Calculated properties

Cd2Mg3S3Se2 in Imm2, No. 44 was studied in PET-OMAD-S (machine-learned potential), where its E_form equals -1.04 eV per atom.

Co4Ge2Nb3Si2 in Immm, No. 71 was studied in r2SCAN+rVV10, where its volume equals 13.2 Å³/atom.

Within DFT (r2SCAN), Co5Ta3 in Cmmm, No. 65 (8 GPa) is found to have a unit-cell parameter a of 6.794 Å, a length of lattice vector b of 7.709 Å, a length of lattice vector c of 3.828 Å, a crystal density of 13.87 g/cm3, an average nearest-neighbor distance of 2.492 Å and a smallest first-neighbour distance of tantalum of 2.448 Å.

Within MS-B86bl, CuF6GaRb in P312, No. 149 is found to have a volume of 17.3 Å³/atom.

Measurements on unstrained Au3Cu (Pm-3m) find a volume of 15.58 Å³/atom (diffraction). L12 Au3Cu (under biaxial strain of -1% in the (110) plane) was studied in DFT-PBEsol, where its volume equals 15.9 Å³/atom.

Within rev-vdW-DF2, BrCl2IMn2 in Cm, No. 8 (moments aligned ↑↑↓) is found to have a maximum local spin moment of 4.407 μB and a relative total energy (ferromagnetic start = 0) of -19.47 meV per Mn atom.

Mg3Ni12W in P4/mmm, No. 123 was studied in SevenNet-l3i5 (machine-learned potential), where its volume equals 12.0 Å³/atom.

NiPdSn4 in P4/mmm, No. 123 was studied in DFT-PBEsol, where its E_form equals -0.33 eV per atom.

Pb6Cd4Se4TeS5 in Pm (-4.5% uniaxial strain along [100]) was studied in hybrid DFT (HSE06), where its volume equals 25.9 Å³/atom.

AlCs3F6 in I4/mmm, No. 139 was studied in DFT (r2SCAN), where its calculated bandgap energy equals 6.64 eV.

Within DFT-PBEsol, Bi4CoP4Rh3 in P1, No. 1 (under biaxial strain of -1% in the (100) plane) is found to have a calculated bandgap energy of 0.00 eV.

Within DFT-PBEsol, Ge2W in I4/mmm, No. 139 is found to have a density of states within about 0.2 eV of the Fermi energy of 0.285 states/eV per atom and a ⟨vF⟩ of 4.626 10⁵ m/s.